Simulation summary

1. MgTaRuCu in F-43m, No. 216: TASK calculated band gap 0.00 eV
2. PbLa2Nb2O9 in I4/mmm, on the lattice of BaLa2Nb2O9: rMS-RPBEl calculated band gap 1.68 eV
3. NpAlGa in P6/mmm, No. 191: optB86b-vdW calculated band gap 0.00 eV
4. ordered SnS0.5Se0.5Te in P2, No. 3: HSE06 calculated band gap 1.15 eV
5. PbSnMgTe3 in Imm2, No. 44, (100) in-plane biaxial strain of +3%: PBEsol calculated band gap 0.00 eV
6. NiPt in P2/m, No. 10, +3% [001] uniaxial strain, lateral dimensions fixed: HSE06 calculated band gap 0.00 eV [experiment: unstrained Pt0.5Ni0.5 (alloy, disordered fcc, Fm-3m): band gap = 0 eV (a metal, no gap)]
7. Co2NiIr2Al5 in P-1, P-1 order: HSE06 calculated band gap 0.00 eV
8. La2ZnPtO6 in C2/m, No. 12: evGW0@PBEsol calculated band gap 3.40 eV
9. K3Ba6Bi2SbO3 in C2/m, No. 12: LAK calculated band gap 0.43 eV
10. BiN2F5 in Immm, +3% biaxial strain in the (100) plane: rev-vdW-DF2 calculated band gap 2.13 eV
11. Ge5Si4C in Imm2, No. 44, (001) in-plane biaxial strain of -0.5%: BEEF-vdW calculated band gap 0.00 eV
12. C26H18Se2 in P-1, No. 2, at 4 GPa: HSE06+D3 calculated band gap 2.45 eV
13. α-O in C2/m, started as C2/m: OFR2 calculated band gap 1.71 eV
14. Mg7Se5Te2 in R3m, No. 160: mBEEF calculated band gap 2.60 eV
15. demicheleite-(Br) (BiSBr), (010) in-plane biaxial strain of +2.4%: HSE06@PBE calculated band gap 2.74 eV [experiment: unstrained BiSBr (Pnma): band gap = 1.95 eV (experimental value quoted from Springer Materials)]
16. ZrIrCo4 in F-43m, No. 216, +1.5% [001] uniaxial strain: HISS calculated band gap 0.00 eV
17. LaY3Ge2Mo2O16 in C2, No. 5, (010) in-plane biaxial strain of -1.5%: HSE06 calculated band gap 3.71 eV
18. Ga2Al5P4As3 in R3m, No. 160: HSE06 calculated band gap 1.92 eV
19. Ta4Pd in Fmmm: LDA calculated band gap 0.00 eV
20. Ba2Si3O8 in P21, +1.5% biaxial strain in the (001) plane: r2SCAN+D3(BJ)-ATM calculated band gap 5.18 eV
21. ordered Sn0.25Ge0.75Se0.5Te0.5 in R3m, No. 160, -2.25% [1-100] uniaxial strain, lateral dimensions fixed: HSE06 calculated band gap 0.42 eV
22. C14H10Br4FeS9 in P-1, No. 2: HSE06+D3(BJ) calculated band gap 0.63 eV
23. SmZn2Ge2 in I4/mmm, No. 139: r²SCAN calculated band gap 0.00 eV
24. α-Mg2C3: HSE06 calculated band gap 2.45 eV